Calculated properties

Crystal	Symmetry	Theory	Remark	Result	lab value
MoN	P63/mmc	r2SCAN	-	ε_misfit on GaN(0001) (best match with symmetry retained) 3.1 %; minimum matching area on GaN(0001) within 2% lattice mismatch 61 Å²; lattice mismatch strain with GaN(0001) for the best simple match that retains symmetry 11.8 %; epitaxial strain on GaN(0001) (best simple match) 11.8 %	-
P-62m TaN(10-10) on P-1 Mg2V2O7(001)	-	r2SCAN+rVV10	-	closest atomic contact across the interface 1.89 angstrom	-
Ti₃SiC₂ contact to Si (110)	-	r2SCAN	-	interfacial energy γ 0.887 J/m²	-
I-42d CuInS2(110) on P4/nmm BiOF(001)	-	r2SCAN+rVV10	-	work of separation W_sep 0.518 J/m²; closest atomic contact across the interface 2.18 angstrom; interface dipole Δ 1.05 eV	-
Al	Fm-3m	r2SCAN	-	cell volume per atom 15.9 Å^3/atom	volume 16.60 Å³/atom (diffraction)
Th₃Ge₂	P4/mbm, #127	r2SCAN	-	net magnetic moment μ 0.00 μB/atom	-
Fm-3m GeTe(100) on R3m Sb2TeSe2(0001), fit 2	-	r2SCAN+rVV10	-	work of separation W_sep 0.334 J/m²; closest atomic contact across the interface 3.52 angstrom	-
monoclinic MoTe₂ (001) deposited on Al₅C₃N (0001)	-	r2SCAN+rVV10	-	closest atomic contact across the interface 3.20 angstrom; interface dipole Δ 0.524 eV	-
La₂O₂S (0001) deposited on BaSnO₃ (100)	-	r2SCAN+rVV10	-	work of separation W_sep 1.41 J/m²; closest atomic contact across the interface 2.02 angstrom; interface dipole Δ -0.246 eV	-
Os (0001)/Cu₂MgSiS₄ (010) interface	-	r2SCAN+rVV10 with HSE06 band edges	this method failed a lab check: a barrier's change between two metals on one substrate	n-type barrier height 1.55 eV; p-type barrier height 1.56 eV	-
Mg₂Si (110) on top of RbHoSe₂ (101̄4)	-	r2SCAN+rVV10 with HSE06 band edges	4f levels left out	valence band offset E_v(Mg₂Si) − E_v(RbHoSe₂) 1.99 eV; conduction band offset E_c(Mg₂Si) − E_c(RbHoSe₂) -0.0331 eV	-
In₄Se₃ (010) on top of LiF (100)	-	r2SCAN+rVV10 with HSE06 band edges	-	valence band offset E_v(In₄Se₃) − E_v(LiF) 4.99 eV; conduction band offset E_c(In₄Se₃) − E_c(LiF) -6.24 eV	-
Pt₂B (101̄0) deposited on Ru (101̄0), lattice match 3	-	r2SCAN+rVV10	-	work of separation W_sep 4.37 J/m²; closest atomic contact across the interface 2.07 angstrom; Φ(Pt₂B) − Φ(Ru) 0.640 eV	-
Sn (100)/YF₃ (111) stack	-	r2SCAN+rVV10 with HSE06 band edges	-	n-type barrier height 4.25 eV	-
ZnSe (110) deposited on MgSe (100)	-	r2SCAN+rVV10	-	work of separation W_sep 0.525 J/m²; closest atomic contact across the interface 2.62 angstrom; interface dipole Δ 0.875 eV	-
Mo₃B₂ (201) deposited on cubic GeTe (110)	-	r2SCAN+rVV10	-	closest atomic contact across the interface 2.53 angstrom; interface dipole Δ 0.0436 eV	-